First-principles data

| Formula | Space group | Case | experiment | Method | Remark | Result |
|---|---|---|---|---|---|---|
| ordered Sn<sub>0.5</sub>Ge<sub>0.5</sub> | P6<sub>3</sub>mc, No. 186 | - | - | r2SCAN | - | mass density 5.526 g/cc; ⟨d<sub>NN</sub>⟩ 2.650 Å; a-axis lattice constant 4.320 Å; cell length c 7.116 Å; smallest separation between any tin atom and another atom 2.650 Å |
| iron platinum | R-3m, No. 166 | spins alternating (11-20) planes | FePt (chemically ordered): ordered moment 2.8 μB (for Fe, neutron diffraction) | PBE | - | mean density of states in a window of roughly ±0.4 eV centred on E<sub>F</sub> 1.263 states/eV per atom; largest atomic spin magnetic moment 2.955 μ_B |
| ReSnS<sub>2</sub>Te<sub>2</sub> | Imm2, No. 44 | - | - | SevenNet-l3i5 (machine-learned potential) | - | volume 29 A^3/atom |
| CsTlCl<sub>2</sub> | P-3m1, No. 164 | on the lattice of CsTlBr2 | - | PBE0@PBE | - | computed minimum direct energy gap 5.448 eV |
| copper | Fm-3m, No. 225 | - | bulk modulus 137.8 GPa | GFN1-xTB (tight binding) | - | bulk modulus K 72 GPa |
| CaLaSn<sub>2</sub>O<sub>6</sub> | R32, No. 155 | - | - | MACE-MPA-0 (machine-learned potential) | - | volume 14 A^3/atom |
| ordered Hf<sub>0.5</sub>Zr<sub>0.5</sub>Se<sub>2</sub> | - | 2D form | - | HSE06 | doubtful: the step to a band edge, which was taken from another method's bands, may not hold here | computed energy band gap 1.1 eV |
| WVSe<sub>3</sub>Te | - | 2D form | - | PBE | - | ⟨d<sub>NN</sub>⟩ 2.556 Å; height difference Δz between the highest and lowest atoms 3.485 Å; a-axis lattice constant 3.383 Å; unit-cell parameter b 5.894 Å; average nearest-neighbor distance at the 6-coordinate V site 2.554 Å |
| Pt<sub>2</sub>NiAg<sub>2</sub>Cu<sub>7</sub> | Pmmm, No. 47 | - | - | PBEsol | - | distance from Ag to its farthest first-shell neighbor 2.740 Å |
| AlB2-type zirconium diboride | P6/mmm, No. 191 | -3.6% biaxial strain in the (0001) plane | - | PBE | without LO-TO splitting | ω<sub>max</sub>(Γ) 899 cm-1 |
| K<sub>2</sub>ZnF<sub>2</sub>Cl<sub>2</sub> | I4/mmm, No. 139 | - | - | vdW-DF2 | - | electron band mass 0.48 m₀ |
| ordered Cd<sub>0.8</sub>Hg<sub>0.2</sub>Te | R3m, No. 160 | - | Cd0.8Hg0.2Te (alloy, F-43m): band gap 1.05 eV (300 K, optical transmission) | AM05 | - | computed minimum direct energy gap 0.253 eV |